First-principles data

According to LDA, SbGaSe2Te (R3m, rhombohedral) (under 2 GPa pressure) (remark: doubtful: the average over energy may be far from the value at the Fermi level itself, and can even change the other way) has a DOS near EF (about ±0.2 eV) of 0.286 states/eV per atom.
According to r2SCAN, Hf4C2AsSe (P-6m2) (-2.25% biaxial strain in the (0001) plane) has a DOS near EF (about ±0.2 eV) of 0.274 states/eV per atom, a strain energy of 17.00 meV atom⁻¹ and a mean in-plane stress (negative in compression) of -7.737 GPa.
According to HSE06, Pt3OsY2Si4 (P-4m2, tetragonal) has a DOS near EF (about ±0.2 eV) of 0.241 states/eV per atom, a Voigt–Reuss–Hill shear modulus of 83.32 GPa, an E_Hill of 216.9 GPa, an elastic tensor component C11 of 297.6 GPa, an elastic tensor component C12 of 117.7 GPa and an elastic tensor component C13 of 134.6 GPa.
At the r2SCAN level, Ni2Co3Rh (Amm2, orthorhombic) shows a DOS near EF (about ±0.2 eV) of 0.823 states/eV per atom, a spin polarization near EF of -64.22 %, a Voigt–Reuss–Hill shear modulus of 94.31 GPa, an E_Hill of 248.5 GPa, a maximum site-projected spin moment of 2.037 μ_B and a polycrystalline Poisson's ratio ν (Hill average) of 0.318.
At the WC level, anti-CdI2-type CTa2 shows a DOS near EF (about ±0.2 eV) of 0.242 states/eV per atom and a Fermi velocity averaged over the Fermi surface of 4.415 10⁵ m/s.
According to rev-vdW-DF2, Hf3Se4Te2 (C2/m, monoclinic) (under 1.5 GPa pressure) has a DOS near EF (about ±0.2 eV) of 0.176 states/eV per atom.
According to MS1, Ba2PdHg3Ga4 (P-4m2) has a DOS near EF (about ±0.2 eV) of 0.443 states/eV per atom.
According to MS-B86bl, V2NdBaO5 (P4/mmm, tetragonal) (lattice fixed to that of BaNdMn2O5) (remark: doubtful) has a DOS near EF (about ±0.2 eV) of 0.894 states/eV per atom and a spin polarization near EF of 82.86 %.
At the r2SCAN+D3(BJ) level, VHf2S2Se4 (P-3m1, trigonal) (under uniaxial strain of +1.6% in the [0001] direction) shows a DOS near EF (about ±0.2 eV) of 0.232 states/eV per atom, a spin polarization near EF of 78.08 %, a maximum site-projected spin moment of 1.411 μ_B, a strain energy of 0.527 meV atom⁻¹ and a stress along the uniaxial loading direction (positive for tension) of 0.489 GPa.
At the LDA level, Sn4CoPd2 (C2/m, monoclinic) shows a DOS near EF (about ±0.2 eV) of 0.489 states/eV per atom.
According to N12, Al4RhRu2 (R-3m, rhombohedral) (remark: doubtful: the cell isn't fully relaxed) has a DOS near EF (about ±0.2 eV) of 0.406 states/eV per atom.
As measured, UIr2Si2 (P4/nmm) has an ordered moment of 0.1 μB (for U, neutron diffraction). According to AM05, UIr2Si2 (P4/nmm) (remark: not the ground state) has a DOS near EF (about ±0.2 eV) of 1.563 states/eV per atom, a spin polarization near EF of 71.24 % and a maximum site-projected spin moment of 1.039 μ_B.
According to SCAN, ZnIrCa2C (P4/mmm, tetragonal) (under 15 GPa pressure) has a DOS near EF (about ±0.2 eV) of 0.419 states/eV per atom.
At the AM05 level, SnTlFe6 (P4/mmm, tetragonal) shows a DOS near EF (about ±0.2 eV) of 0.923 states/eV per atom, a spin polarization near EF of -47.91 % and a maximum site-projected spin moment of 2.629 μ_B.
At the LDA level, WHfS4 (C2/m, monoclinic) shows a DOS near EF (about ±0.2 eV) of 0.458 states/eV per atom.
At the PBEsol level, SnTi2N (P6_3/mmc, hexagonal) (biaxial ε∥ = +1%, (0001) plane) shows a DOS near EF (about ±0.2 eV) of 0.700 states/eV per atom, a strain energy of 1.939 meV atom⁻¹ and a mean in-plane stress (negative in compression) of 2.581 GPa.
According to PBEsol, Cu4Nb3 (I4/mmm, tetragonal) has a DOS near EF (about ±0.2 eV) of 0.683 states/eV per atom.
According to WC, GaZn3Sr (I4mm, tetragonal) (biaxial ε∥ = +1.5%, (110) plane) has a DOS near EF (about ±0.2 eV) of 0.437 states/eV per atom, a strain energy of 3.351 meV atom⁻¹ and a mean in-plane stress (negative in compression) of 1.749 GPa.
At the mBEEF level, Sc4NiPt2Pd (R-3m) shows a DOS near EF (about ±0.2 eV) of 0.598 states/eV per atom.
At the LAK level, RbGeTe2 (I4/mcm, tetragonal) shows a DOS near EF (about ±0.2 eV) of 0.284 states/eV per atom.
According to PBEsol, Ni3Si (Pm-3m) (-1% biaxial strain in the (110) plane) has a DOS near EF (about ±0.2 eV) of 0.543 states/eV per atom, a Fermi velocity averaged over the Fermi surface of 1.521 10⁵ m/s, a strain energy of 2.995 meV atom⁻¹ and a mean in-plane stress (negative in compression) of -4.695 GPa.
At the PBEsol level, Hf6InBi (Pm-3) (on the lattice of Ti6InBi) shows a DOS near EF (about ±0.2 eV) of 1.058 states/eV per atom, a Voigt–Reuss–Hill shear modulus of 71.95 GPa, an E_Hill of 195.8 GPa, an elastic tensor component C11 of 418.0 GPa, an elastic tensor component C12 of 141.5 GPa and an elastic tensor component C44 of 44.99 GPa.
According to HSE06, CeIrAl4Ga2 (P4/mmm) has a DOS near EF (about ±0.2 eV) of 0.356 states/eV per atom.
According to BEEF-vdW, Zr3Fe2Cu (Cmmm) (+2% biaxial strain in the (001) plane, other dimensions held) has a DOS near EF (about ±0.2 eV) of 0.700 states/eV per atom.